{"compound": "ZrTiO4", "space_group": "P2/c", "system": "(001) surface, 10.2 Å film", "method": "HSE06", "EA [eV]": 3.27}
{"compound": "AlSc2N3", "space_group": "I4/mmm", "system": "(001) surface, 13.1 Å film", "method": "r2SCAN+rVV10", "remark": "doubtful: it includes the strain energy of another functional's geometry", "surface energy per unit area [J/m²]": 1.32}
{"compound": "TaWS4", "space_group": "P-6m2", "system": "Nb_{Ta}, 1 in 4", "method": "PET-OMat-S (machine-learned potential)", "remark": "doubtful: it includes the strain energy of another functional's geometry", "substitution energy [eV]": 0.12}
{"compound": "Zn3Sb2P4", "space_group": "P-43m", "method": "PBE", "near-Fermi-level density of states (DOS, window half-width ≈ 0.4 eV) [states/eV per atom]": 0.222, "Hill shear modulus [GPa]": 6.45, "isotropic Young's modulus in the Voigt–Reuss–Hill (VRH) scheme [GPa]": 18.61, "elastic stiffness coefficient c11 [GPa]": 74.64, "elastic stiffness coefficient c12 [GPa]": 43.74, "elastic stiffness coefficient c44 [GPa]": 3.26}
{"compound": "Al5P3N2", "space_group": "R3m", "system": "(11-20) surface, 5.4 Å film", "method": "PBEsol", "EA [eV]": 4.57}
{"compound": "Th4O4SeS3", "space_group": "I4mm", "method": "SevenNet-0 (machine-learned potential)", "Hill shear modulus [GPa]": 50.75, "isotropic Young's modulus in the Voigt–Reuss–Hill (VRH) scheme [GPa]": 133.5, "maximum phonon frequency at Γ (simulation cell) [1/cm]": 499.5, "E_mix (ref. ThOSe and ThOS, both P4/nmm) [meV per atom]": 3.098, "VRH Poisson's ratio": 0.315, "polycrystalline P-wave velocity [km s⁻¹]": 4.623}
{"compound": "YPtBi", "space_group": "F-43m", "system": "neutral Pt vacancy, 24-atom cell", "method": "r²SCAN", "average outward movement of the atoms coordinating the defect site [Å]": -0.054, "maximum atomic displacement in the host lattice [Å]": 0.083}
{"compound": "MgZn2O3", "space_group": "C2/m", "system": "V_{Zn}^{×} (site 2 of 2), 24-atom cell", "method": "LDA", "remark": "doubtful: the moment doesn't fit the electron count, so bands are partly filled on this k-mesh", "net spin magnetization integrated over the cell [Bohr magnetons]": 1.002, "maximum site-projected spin moment [Bohr magnetons]": 0.087}
{"compound": "Hf2ZrSe6", "space_group": "P-31m", "system": "two-dimensional structure, 1 layer", "method": "LDA", "EA [eV]": 5.34}
{"compound": "Mo2Se3Te", "system": "two-dimensional structure", "method": "PBEsol", "EA [eV]": 3.71}
{"compound": "HfVO4", "system": "(110)-oriented film, about 7 Å thick ({100} on the underlying tetragonal axes), with Se for the outermost O", "method": "r²SCAN", "near-Fermi-level density of states (DOS, window half-width ≈ 0.2 eV) [states/eV per atom]": 0.340, "spin polarisation in the vicinity of the Fermi level [%]": 79.30, "maximum site-projected spin moment [Bohr magnetons]": 1.575}
{"compound": "Ta2O5", "space_group": "Pmmn", "system": "Cl substituting for O (site 3 of 3), 5% Cl", "method": "PBEsol", "unit cell dimension a [Å]": 3.859, "unit-cell parameter b [Å]": 13.36, "unit-cell parameter c [Å]": 3.839, "average distance from the impurity site to the 2 nearest atoms [Å]": 2.451, "volume change per atom [%]": 2.572}
{"compound": "rutile TiO2", "system": "V_{Ti}^{×}, 24-atom cell", "method": "B3LYP", "computed largest eigenvalue gap in the neighborhood of the Fermi level [eV]": 1.740, "computed highest occupied to lowest unoccupied eigenvalue gap [eV]": 1.379, "net spin magnetization integrated over the cell [Bohr magnetons]": 4, "maximum site-projected spin moment [Bohr magnetons]": 0.856, "experiment": "undoped TiO2 (rutile, P42/mnm): band gap = 3.0 eV (direct)"}
{"compound": "Zr2CSi", "space_group": "Pmc21", "method": "r²SCAN", "V/N [Å³/atom]": 14.7}
{"compound": "Ge3SSeTe", "space_group": "Cm", "system": "Bi_{Ge} (next to 3 Se and 3 Te), under -1.5% of biaxial strain in the (11-20) plane, 1 in 12", "method": "r²SCAN", "remark": "doubtful: it includes the strain energy of another functional's geometry", "substitution energy [eV]": 0.68}
{"compound": "NiCu2Al3", "space_group": "P-3m1", "method": "PBEsol", "elastic stiffness coefficient c33 [GPa]": 291.0, "elastic stiffness coefficient c44 [GPa]": 53.11}
{"compound": "Cu3In2AlO6", "space_group": "C2/m", "method": "PBEsol", "enthalpy of formation [eV/atom]": -1.46}
{"compound": "GeBiSbTe4", "space_group": "C2/m", "method": "rev-vdW-DF2", "hole conductivity effective mass (directional harmonic mean) [mₑ]": 0.063}
{"compound": "Sb2Se3", "space_group": "Pnma", "system": "two-dimensional structure, 1 layer", "method": "PET-OMat-S (machine-learned potential)", "remark": "doubtful: it includes the strain energy of another functional's geometry", "enthalpy of formation [eV/atom]": -0.23}
{"compound": "NbTi3C4", "space_group": "R-3m", "system": "V_{C}^{×} (next to 6 Ti), 32-atom cell, from the pure elements", "method": "PBEsol", "remark": "doubtful: it includes the strain energy of another functional's geometry", "defect formation energy [eV]": 0.99}
{"compound": "InAlPAs", "space_group": "R3m", "system": "(11-20) surface, 8.2 Å film", "method": "HSE06", "computed direct band gap [eV]": 2.176}
{"compound": "rutile GeO2", "space_group": "P42/mnm", "method": "PBEsol", "remark": "doubtful", "computed band gap [eV]": 1.44, "experiment": "band gap = 4.6 eV (rutile, single crystal, spectroscopic ellipsometry)"}
{"compound": "In2PAs", "space_group": "P-4m2", "system": "V_{As}^{×}, 32-atom cell, from the pure elements", "method": "SevenNet-l3i5 (machine-learned potential)", "defect formation energy [eV]": 2.09}
{"compound": "YSc3Ga2N6", "space_group": "Pmm2", "method": "PBE", "computed band gap [eV]": 0.88}